Calculated properties

YMnSi (P4/nmm); optB88-vdW; average volume per atom: 18 Å³/atom
hexagonal V₄NiGaC₂ (vanadium nickel gallium carbide) (P-6m2); HSE12s; average volume per atom: 11 Å³/atom
hexagonal intermetallic VRu₃ (P6₃/mmc); DFT (LDA); average volume per atom: 13 Å³/atom
tetragonal intermetallic Co₄Ni₂AlIn₅ (I4/mmm); PET-OMat-S (machine-learned potential) (remark: doubtful: the cell and its end members may not have kept one structure); enthalpy of mixing ΔH_mix from the P4/mmm end members Co₂NiAl₃ and Co₂NiIn₃: 29.87 meV/atom
cubic intermetallic TiCr₂Mn (F-43m); BEEF-vdW; elastic constant C44: 62.61 GPa; ν_VRH: 0.324; longitudinal sound velocity v_l (polycrystalline): 6.873 km s⁻¹; shear sound speed (polycrystalline): 3.507 km s⁻¹; Θ_D (elastic): 506.9 K
tetragonal intermetallic FeCo₂Pd (P4mm); DFT-PBEsol; magnetic moment per atom: 1.6 Bohr magnetons per atom
NaAlAsH (P63mc), at 6 GPa; HLE16; relative permittivity ε_r (electronic contribution, averaged over directions): 5.435; zero-frequency electronic refractive index (directional average): 2.331; n_e − n_o: -0.473
Be2GeSiAs4 (I-4); BEEF-vdW; enthalpy of formation: -0.2 eV/atom
orthorhombic intermetallic Sc₂ZrPt₃ (Immm); SevenNet-l3i5 (machine-learned potential); enthalpy of formation: -1.2 eV/atom
tetragonal Bi₂TmO₄Br (P4/mmm), under biaxial strain of -1.5% in the (001) plane; MACE-MPA-0 (machine-learned potential); average volume per atom: 17 Å³/atom [experiment: unstrained Bi2TmO4Br (P4/mmm): volume 16.95 Å³/atom (diffraction)]
SrTiO3 (R-3c); DFT-PBEsol (remark: without LO-TO splitting); highest optical phonon frequency at Γ: 820 cm⁻¹ [experiment: SrTiO3 (cubic perovskite, Pm-3m): highest zone-centre phonon 544 cm⁻¹ (single crystal, 300 K, infrared ellipsometry)]
monoclinic GaBAsSb (Cc); PET-OMAD-S (machine-learned potential) (remark: without LO-TO splitting); highest optical phonon frequency at Γ: 588 cm⁻¹
hexagonal Sc₃ZnAl₃Ge₂ (scandium zinc aluminum germanide) (P-62m); LAK; N(E) within ~0.2 eV of E_F: 0.427 states/eV per atom
tetragonal intermetallic IrCo₂Al₂Ga (I4/mmm); SevenNet-l3i5 (machine-learned potential); incompressibility: 191 GPa
monoclinic Cs₃RbAu₂P₂ (cesium rubidium gold phosphide) (Pm); DFT-HSE06 (remark: without LO-TO splitting); highest optical phonon frequency at Γ: 292 cm⁻¹
Cr2CoAl3 (P4/mmm); WC (remark: not the ground state); N(E) within ~0.2 eV of E_F: 0.523 states/eV per atom; spin polarization around the Fermi energy: -22.77 %; highest spin magnetic moment among all atomic sites: 2.274 μ_B
KN3 (P4/mmm), on the lattice of RbN3; r²SCAN+rVV10; calculated lowest direct band-gap energy E_dir: 4.041 eV
Mg2SeTe (P3m1), at 4.5 GPa; DFT-PBEsol; lowest zone-centre optic mode frequency (negative when imaginary): 34.98 cm⁻¹
rhombohedral indium monotelluride (InTe) (R3m), under biaxial strain of -3% in the (0001) plane; DFT (LDA); strain energy: 13.66 meV/atom; avg. in-plane stress (+ = tension): -2.234 GPa
rhombohedral Ga₂SeS (R3m), under biaxial strain of -1% in the (0001) plane; r²SCAN+D3(BJ); strain energy: 2.163 meV/atom; avg. in-plane stress (+ = tension): -1.449 GPa
cubic intermetallic LiTl (Pm-3m); DFT-PBEsol; incompressibility: 33 GPa
orthorhombic Sn₃PbSi₂ (tin lead silicide) (Imm2), (100) in-plane biaxial strain of +3.6%, no out-of-plane cell relaxation; DFT-PBEsol; N(E) within ~0.2 eV of E_F: 0.163 states/eV per atom; strain energy: 24.90 meV/atom; avg. in-plane stress (+ = tension): 3.274 GPa
monoclinic Ca₃IrC₄ (calcium iridium carbide) (C2/m); DFT-HSE06; incompressibility: 71 GPa
orthorhombic AlCd₂PN₄ (Pmn2₁); DFT-r2SCAN; hole effective mass (harmonic mean over directions): 1.329 m_e